DFT results

Formula  Space group  Case  Theory  Remark  Result  experiment
PbSi3  P-4m2  on the lattice of GeSi3  DFT (PBEsol)  -  average distance from each atom to its closest neighbor 2.324 Å; mean distance between the lead site and the 4 closest atoms 2.491 Å  -
intermetallic Nb2Cu  P4/mmm  -  DFT (PBEsol)  -  ΘD (elastic) 274.6 K  -
Hg2BrI  I4mm  (110) biaxial strain, ε = +1%  DFT (PBEsol)  -  a-axis lattice constant 4.755 Å; c-axis lattice parameter 11.54 Å; mass density 7.738 g/cm3; average distance from each atom to its closest neighbor 2.646 Å; smallest first-neighbour distance of bromine 2.610 Å; maximum distance from Br to its first-shell neighbors 2.610 Å  -
ScAlN2 (scandium aluminum nitride)  P3m1  -  DFT (PBE)  -  mass density 3.309 g/cm3; average distance from each atom to its closest neighbor 1.965 Å; a-axis lattice constant 3.322 Å; c-axis lattice parameter 10.49 Å; mean distance between the scandium site and the 4 closest atoms 2.066 Å  -
α-Al2O3  R-3c  at 5 GPa  rigid-ion Morse (force field)  -  volume 8.2 Å³ per atom  Al2O3 (R-3c) at ambient pressure: volume 8.50 Å³/atom (diffraction)
WSiC2  P3m1  -  DFT (PBEsol)  -  E_form 0.20 eV per atom  -
Pb2NbSnO6 (lead niobium tin oxide)  Pmm2  -  DFT (PBE)  -  mass density 7.285 g/cm3; average distance from each atom to its closest neighbor 2.057 Å; a-axis lattice constant 3.959 Å; unit-cell parameter b 8.073 Å; c-axis lattice parameter 5.150 Å; mean distance between the niobium site and the 5 closest atoms 1.963 Å  -
ZrVC2 (zirconium vanadium carbide)  R-3m  -  MS2  -  average DOS within approximately ±0.2 eV of the Fermi level 0.415 states/eV per atom; ⟨vF⟩ 4.313 10⁵ m/s  -
cinnabar-type mercuric oxide  -  (0001) biaxial strain, ε = -0.75%  PBE+D3(BJ)  -  volume 16.8 Å³ per atom  unstrained HgO (Imm2): volume 16.13 Å³/atom (diffraction)
ThFe2  Fd-3m  spins ferromagnetic  DFT-LDA  -  magnetization M 0.78 μB per atom  -
intermetallic AuCuIn8  C222  -  rSCAN  doubtful: it includes the strain energy of another functional's geometry  E_form -0.07 eV per atom  -
Lu2CdS4  Fd-3m  -0.8% biaxial strain in the (001) plane  vdW-DF-C09  -  theoretical lowest direct bandgap 0.882 eV  unstrained Lu2CdS4 (Fd-3m): band gap 2.5 eV (powder, 300 K, optical)